Formula & Symmetry & Case & Theory & Result & measured \\
\hline
(11$\bar{2}$1)-oriented LaCuCd surface & P$\bar{6}$2m & another cut & PBEsol & surface energy 1.05 J/m2 & - \\
tetragonal lanthanum vanadate & - & temperature: 300 & r2SCAN & lattice thermal conductivity along c at 300 K by the Boltzmann equation in r2SCAN 10.05 W/(m K) & - \\
sodium tellurite (Na$_2$TeO$_3$) & P2$_1$/c & - & r²SCAN+rVV10 & volume 14.0 Å³/atom & volume 14.67 Å³/atom (diffraction) \\
Hf$_2$SnN MAX phase & P6$_3$/mmc & - & r²SCAN+rVV10 & energy of formation -1.16 eV/atom & - \\